Simulation summary

Q: What does optB88-vdW//r2SCAN+rVV10 give for the reaction RuCp2 → C10H9Ru* + H* (by C-H scission; RuCp2 = bis(cyclopentadienyl)ruthenium) at a full inhibitor layer of 3-hexyne (bound by hexyne → C6H9* + ½ H2; 2.7 per nm²) on bare Cu(111) (1.48 nm² cell) (remark: not checked against measurements; an unconfirmed saddle; the inhibitors move aside, over an unknown barrier)?
A: The transition-state energy (relative to the separated reactants) is 1.44 eV, the activation barrier (from the adsorbed state) is 2.14 eV and the shift of the transition-state energy by the inhibitor (inhibited less uninhibited surface, each at its best site) is 1.04 eV.

Task: estimate the HSE06 hybrid DFT result for an In dangling bond (backed by two As and one O) with added OH near the interface of HfO2 on In-terminated InAs(001) (distance into InAs from interface 1: 0.2 Å (upper cation-terminated (001) face of InAs, HfO2 overlayer)) (remark: one site in one model; shallow levels aren't counted; a lower structure may be missing; the passivant also bonds to other atoms; a nearby site is lower; a lower state of another sort isn't counted).
Answer: stable charge across the gap of InAs 0.00 e

Q: What does scalar-relativistic r2SCAN give for an isolated neutral Ge–As atom pair (lowest-energy electronic solution found)?
A: The highest occupied orbital energy (0.25 Å apart) is -1.47 eV, the highest occupied orbital energy (0.3 Å apart) is -1.60 eV, the highest occupied orbital energy (0.35 Å apart) is -2.49 eV, the highest occupied orbital energy (0.4 Å apart) is -4.03 eV, the highest occupied orbital energy (0.45 Å apart) is -3.98 eV and the highest occupied orbital energy (0.5 Å apart) is -3.02 eV.

Task: estimate the DFT (PBEsol) result for rutile TiO2 ((110) film at -3% biaxial strain, space group Imma, the ideal rutile cell's axes a ≤ b, single domain at 0 K and fixed strain) (remark: the same calculation in r2SCAN+rVV10 missed its lab check; functionals give different space groups; undoped rutile TiO2 comes out much too soft).
Answer: permittivity between fields of ±1 MV/cm (normal to the film) 66.3, polarization induced by 1 MV/cm (normal to the film) 5.79 μC/cm² and energy density stored at 1 MV/cm (normal to the film) 2.92 J/cm³

Q: What does harmonic transition-state theory on r2SCAN+rVV10//rev-vdW-DF2 give for the reaction SiH2Cl2* → SiH2Cl* + Cl* on Si-terminated CoSi2(111) precovered with 16.1 Si per nm² (1.12 nm² cell) (remark: the same calculation in rev-vdW-DF2 missed its lab check on clean surfaces' barriers)?
A: The log10 of the forward rate constant in s⁻¹ (200 °C) is 3.9, the log10 of the forward rate constant in s⁻¹ (300 °C) is 5.3, the log10 of the forward rate constant in s⁻¹ (400 °C) is 6.3, the log10 of the backward rate constant in s⁻¹ (300 °C, per site at unit coverages) is -3.4 and the log10 of the reaction probability per collision from the gas (300 °C) is -7.7.

Q: What does r2SCAN+rVV10 give for the reaction N-H* + Ru(EtCp)(dmpd) → N-Ru(dmpd)* + EtCpH (Ru(EtCp)(dmpd) = (2,4-dimethylpentadienyl)(ethylcyclopentadienyl)ruthenium) on a-Si3N4 with 4.3 NH2/nm² and 4.3 NH/nm² (1.16 nm² surface unit cell) (remark: this method missed its lab check on barriers; crowded by its periodic images; its edge-sharing tetrahedra may be unusually reactive; one patch of a glass that a learned potential made; the slab has a lower form)?
A: The activation barrier (from the adsorbed state) is 2.06 eV and the transition-state energy (relative to the separated reactants) is 1.10 eV.

Q: What does r2SCAN meta-GGA give for an In atom (bonded to 5 O; to 6 O without the defect; 2.61 Å from the defect) at an O vacancy holding one H (charge +1; as H on metal; the missing O was bonded to 3 In and 1 Ga; nearest metals Ga at 1.9 Å, In at 2.2 Å, In at 2.4 Å, In at 2.6 Å and Ga at 3.6 Å) in amorphous InGaZnO4 (remark: not checked against measurements; a learned potential made the glass; without the cell's charged background, about 0.2 eV higher per unit of positive charge; with the core hole its sign may differ)?
A: The initial-state In 1s binding-energy shift (relative to its element's mean in the defect-free film) is 0.42 eV and the initial-state In 1s binding-energy shift (relative to the same atom without the defect) is 0.06 eV.

Q: What does transition-state theory on optB88-vdW//r2SCAN+rVV10 give for the reaction Ta(NMe2)5 → C10H29N5Ta* + H* (by C-H scission; Ta(NMe2)5 = pentakis(dimethylamido)tantalum) at a full inhibitor layer of bis(dimethylamino)dimethylsilane (bound by SiMe2(NMe2)2 → SiC6H17N2* + ½ H2; 1.9 per nm²), less one molecule per cell, on bare Ru(0001) (1.57 nm² cell, gas at 10 Pa) (remark: not checked against measurements; with estimated vibrations)?
A: The Arrhenius activation energy of the reaction from the adsorbed state (250 °C) is 0.40 eV, the log10 of the rate constant of the reaction from the adsorbed state in s⁻¹ (250 °C) is 5.8, the log10 of the reverse rate constant in s⁻¹ (250 °C) is 8.7 and the log10 of the reaction probability per collision (250 °C) is -1.4.

Q: What does DFT (PBEsol) give for TiN (Fm-3m) (in uniaxial strain normal to (111), lateral lattice held) (remark: past the first instability in r2SCAN)?
A: The true tensile stress (at 33% tensile strain) is 94.5 GPa, the true tensile stress (at 36% tensile strain) is 97.4 GPa, the true tensile stress (at 39% tensile strain) is 99.5 GPa, the true tensile stress (at 42% tensile strain) is 100.7 GPa, the true tensile stress (at 45% tensile strain) is 101.2 GPa and the true tensile stress (at 48% tensile strain) is 100.6 GPa.

Task: estimate the LAK result for interstitial F in a stack of orthorhombic Hf0.5Zr0.5O2 between TiN(111) electrodes with 5.6 more O per nm² (2.4 Å from the outermost electrode layer at interface 1, areal density 6.3×10¹³ cm⁻²) (remark: one site in one model; not checked against measurements).
Answer: formation energy at the electrode's Fermi level (against F2 molecules) -3.66 eV

Q: What does HSE06 on r2SCAN geometries give for a Ga atom (bonded to 4 O and 1 H; to 4 O without the defect; 2.03 Å from the defect) at an O vacancy holding one H (charge +1; as H on metal; the missing O was bonded to 2 Ga and 1 Zn; nearest metals Zn at 1.9 Å, Ga at 2.1 Å, Ga at 2.2 Å, Ga at 3.2 Å and Zn at 3.2 Å) in amorphous gallium zinc oxide with an atomic Ga:Zn ratio of 1:1 (remark: such values missed their lab check; a learned potential made the glass)?
A: The quadrupole coupling C_Q of ⁷¹Ga is 22.1 MHz.

Task: estimate the r2SCAN molecular dynamics result for one impact of a neutral 35 eV Ar atom on Si(100)-(2×1) surface with all dimers doubly occupied by Cl (one per dimer atom) (incident along the normal, on a line that passes 1.91 Å from Si 1.2 Å below the top and 0.14 Å from Si 2.5 Å below the top, slab at 0 K, depths below the host's highest atom, negative above it) (remark: one trajectory, not a mean).
Answer: gain in potential energy (at 548.7 fs) 14.03 eV

Q: What does PBEsol ΔSCF on HSE06 geometries give for an added F atom (bonded to 1 Si at 1.59 Å; 5.9 Å into the amorphous SiO2 from the interface) at an O vacancy with added F (charge -1; 3.8 Å into the amorphous SiO2 from the interface) in a stack of SiO2/Si0.75Ge0.25(001) stack with the Si0.75Ge0.25 coherently strained to silicon (remark: atoms' shifts narrowly missed their lab check; one small model of the interface; the alloy is an ordered stand-in)?
A: The core-level F 1s binding energy (from the valence band maximum of Si0.75Ge0.25, calibrated to one measured line) is 686.56 eV.

Q: What does PBE0-D3(BJ)/SMD//B3LYP-D4 give for splitting of SiF3–CH3 (a cluster mimicking low-k organosilica) at the Si–C bond by HF2⁻ under aqueous conditions (no further explicit waters, etchant at 1 mol/L, associative path) (remark: this method missed its lab check; with so few waters the separated reactants lie too high, so the etchant seems too reactive)?
A: The Gibbs energy barrier at 25 °C (largest rise from the reactants or any minimum reached first) is 111.6 kJ/mol and the log10 of the Eyring rate per bond in s⁻¹ (25 °C, 1 mol/L of etchant) is -6.7.

Q: What does DFT (PBEsol) give for the Ruddlesden-Popper phase Sr3Ti2O7 (no external stress) (remark: not checked against measurements)?
A: The energy relative to 2 perovskite SrTiO3 + 1 rock-salt SrO is -241.8 meV per formula unit.

Task: estimate the rev-vdW-DF2 result for atomic Cl adsorbed on Sc/Si-terminated ScSi(010) (axes c < a < b) (remark: this method missed its lab check on binding energies; the program warned about an electronic state).
Answer: harmonic free energy of adsorption at 10 Pa (200 °C) -3.85 eV, harmonic free energy of adsorption at 10 Pa (300 °C) -3.65 eV and harmonic free energy of adsorption at 10 Pa (400 °C) -3.45 eV

Task: estimate the r2SCAN+rVV10 result for restructured clean m-HfO2(001) after substituting 2 F for each of 0.9 O atoms per nm² (surface unit cell of 1.05 nm²) (remark: a rebuilt layer, which a real surface needn't reach; from a provisional projection).
Answer: mean F-Hf ICOHP (added F bonded to 2 Hf) -3.80 eV and mean F-Hf bond order ICOBI (added F bonded to 2 Hf) 0.39

Q: What does r2SCAN+rVV10 give for the reaction Hf(NMe2)4 → Hf(NMe2)3* + NMe2* (dissociative adsorption) on bare Ge(100)-p(2×2), buckled-dimer reconstruction (surface cell area 1.28 nm²) (remark: not checked against measurements)?
A: The adsorption energy before reaction (negative if bound) is -2.95 eV and the reaction energy (from the separated reactants to the product) is -2.65 eV.

Task: estimate the HSE06 on r2SCAN geometries result for an O atom (bonded to 2 In and 1 Zn; 3.50 Å from the defect) at interstitial H (charge -1; as a hydroxyl; nearest metals Zn at 2.7 Å, In at 2.8 Å, In at 2.8 Å, In at 2.8 Å and Zn at 2.9 Å) in amorphous indium gallium zinc oxide with an atomic ratio of In:Ga:Zn = 5:1:3 (remark: such values missed their lab check; a learned potential made the glass; it may ionize in a larger cell; metals trap two of the electrons, and in HSE06 such forms are almost never as stable as charge +1; includes a lasting rearrangement of the glass).
Answer: quadrupole coupling C_Q of ¹⁷O 5.40 MHz

Q: What does self-consistent HSE06 on r2SCAN+rVV10 geometries give for a zero-bias junction of w-Al0.67Sc0.33N(0001) with N-terminated TaN(111) on both sides (8 cation layers, ordered alloy whose minority cations form zigzag chains, rocksalt TaN pseudomorphic to the film, single ferroelectric domain, abrupt junctions) (remark: not checked against measurements; the electrode is strained by up to 5.4%; an electrode reconstructed; a hybrid is unreliable in the metal)?
A: The out-of-plane electric field in the film (negative if it opposes the polarization) is 0.3 MV/cm.

Task: estimate the r2SCAN meta-GGA result for V_O in a-In-Ga-O (In:Ga = 1:5) (average for O sites with 3 Ga nearest neighbors) (remark: a learned potential made the glass; not checked against measurements).
Answer: energy relative to the average O site (charge +2) 0.01 eV

Task: estimate the ωB97M-V//ωB97X-D3(BJ) result for the gas-phase reaction Si(CH3)2(N(CH3)2)2 + Si(OH)(OSiH3)3 → Si(CH3)2(N(CH3)2)(OSi(OSiH3)3) + HN(CH3)2 (second reactant: a molecular model of a lone silanol; surface modeled: silica) (remark: not checked against measurements; part of the path wasn't followed, so the barrier may be higher).
Answer: activation enthalpy at 298 K (from separated reactants, singlet path) 14.8 kJ/mol

Q: What does HSE06+rVV10 on r2SCAN+rVV10 geometries give for single Y adatom on a free-standing h-BN monolayer containing a single B vacancy (remark: the same calculation in r2SCAN+rVV10 missed its lab check)?
A: The binding energy (at its deepest site, against the free atom, positive if bound) is 11.79 eV, the energy relative to the free atom (at the transition state for passing through) is -8.46 eV, the energy relative to an adatom on the pristine sheet (at its deepest site) is -11.27 eV and the energy relative to an adatom on the pristine sheet (at the transition state for passing through) is -7.93 eV.

Task: estimate the r2SCAN meta-GGA result for an In atom (bonded to 5 O; 3.86 Å from the defect) at an O vacancy holding one H (charge -1; as H on metal; the missing O was bonded to 3 In; nearest metals In at 2.1 Å, In at 2.4 Å, In at 2.5 Å, In at 3.2 Å and In at 3.6 Å) in a-In2O3 (remark: such values missed their lab check, which had only other elements; a learned potential made the glass; it may ionize in a larger cell; metals trap two of the electrons, and in HSE06 such forms are almost never as stable as charge +1; includes a lasting rearrangement of the glass; the sign means little, as η is near 1).
Answer: quadrupole coupling C_Q of ¹¹⁵In -133 MHz and field-gradient asymmetry η 0.96

Q: What does DLPNO-CCSD(T)/CBS//B3LYP-D4 plus ωB97M-V/SMD solvation with no outer waters give for the aqueous equilibrium [GeF2(OH)4]²⁻ + HF ⇌ [GeF3(OH)3]²⁻ + H2O (remark: not checked against measurements, and ωB97M-V/SMD's mean absolute error on binding constants is 8.1 log units)?
A: The log10 of the equilibrium constant at 25 °C is 10.2.

Task: estimate the r2SCAN+rVV10 result for a top Ga atom (originally bonded to 3 F and 2 O) carrying 1 OCH3 (the surface has 1 F fewer) on fluorinated β-Ga2O3(010), with 11.6 F per nm² (1.37 nm² cell) (remark: the surface is metastable, as it has a lower form).
Answer: Bader charge of the Ga atom 2.06 e, total Bader charge of the ligands -0.59 e, outward displacement of the Ga atom 0.01 Å, length of the Ga atom's shortest bond to the surface 1.86 Å and number of the Ga atom's remaining bonds to the surface 4

Q: What does RPBE//r2SCAN+rVV10 give for the reaction AlMe2(OiPr) → AlMe(OiPr)* + Me* (dissociative adsorption) on uncovered Mo(110) surface (surface cell area 1.12 nm²) (remark: not checked against measurements)?
A: The reaction energy (from the separated reactants to the product) is -1.13 eV and the reaction energy (from the separated reactants to the product, at the best site found) is -1.33 eV.

As measured, CaCdGe (P-62m) has a = 7.306, c = 4.479 Å (hexagonal P-62m, powder XRD).
Task: estimate the r2SCAN meta-GGA result for CaCdGe (P-62m).
Answer: lattice constant a 7.309 Å and lattice constant c 4.469 Å

Task: estimate the RPBE//r2SCAN+rVV10 result for the reaction Zr* + 4 F* + CO(g) → Zr vacancy + ZrF4(CO)(g) at a top Zr atom (originally bonded to 6 F) on β-ZrF4 (100) surface (surface unit cell of 1.54 nm²) (remark: not checked against measurements).
Answer: overall reaction energy per atom removed 0.55 eV

Task: estimate the ωB97M-V//ωB97X-D3(BJ) result for gaseous SeMe(NHMe) (name: methyl(methylamido)selenium).
Answer: Se 4p share of the orbital emptied by vertical ionization 92 %, H 1s share of the orbital emptied by vertical ionization 5 % and root-mean-square radius of the orbital emptied by vertical ionization 1.5 Å

Q: What does transition-state theory on optB88-vdW//r2SCAN+rVV10 give for the reaction MoCl5 → MoCl4* + Cl* at a full inhibitor layer of acetylacetone (enol) (bound by Hacac + OH* → C5H7O2* + H2O; 3.1 per nm²) on amorphous Ta2O5 with 4.7 OH per nm² (1.27 nm² cell, gas at 10 Pa) (remark: not checked against measurements; from a constrained structure, not a true saddle; one patch of a glass that a learned potential made; other bonds change too; the slab has a lower form; with estimated vibrations)?
A: The Arrhenius activation energy of the reaction from the adsorbed state (400 °C) is 0.63 eV, the log10 of the rate constant of the reaction from the adsorbed state in s⁻¹ (400 °C) is 8.5 and the log10 of the forward rate per site in s⁻¹, ignoring the reverse reaction (400 °C) is 3.2.

Q: What does r2SCAN meta-GGA give for the Ir_i defect in quartz (silicon(IV) oxide) (P3221) (total spin moment of 1 μB in the +2 charge state and 2 μB in the +1 charge state, with a metastable structure in the +1 charge state) (remark: a lower electronic state was found; such values missed their lab check)?
A: The emission width at 0 K (electron capture at charge +2) is 0.61 eV.